Calculated properties

* AgCoIn2Bi2 (#22): HSE (remark: doubtful: it relaxed to a cell whose proportions differ from the given one's by over 8%) theoretical band gap 0.00 eV
* AlSiP (#156): B3LYP theoretical band gap 2.50 eV
* PtCl2Br2 (#10): LDA (VWN) theoretical band gap 0.29 eV
* Ca2LaAlO (#123): LDA theoretical band gap 0.00 eV
* SnZrCl6 (#148): SOGGA theoretical band gap 2.08 eV
* Li3N (#221): HISS theoretical band gap 2.22 eV [expt.: Li3N (P6/mmm): band gap = 2.2 eV (300 K)]
* Hf2NbInC (#123): HSE theoretical band gap 0.00 eV
* Mg2ZnCdTi2O8 (#44): TASK theoretical band gap 3.21 eV
* Sn2Si3C4Ge (#156), +1% axial strain in the [11-20] direction: LAK theoretical band gap 0.00 eV
* NaBrF2 (#194): HSE theoretical band gap 3.17 eV
* Rb2SeCl4IBr (I4mm), -1.2% biaxial strain in the (110) plane: SCAN+rVV10 theoretical band gap 1.82 eV
* Sb2S2Se (#166), -0.75% isotropic strain within the (0001) plane: TASK theoretical band gap 1.21 eV [expt.: Sb2S2Se (alloy, Pnma): band gap = 1.42 eV (film, optical transmission)]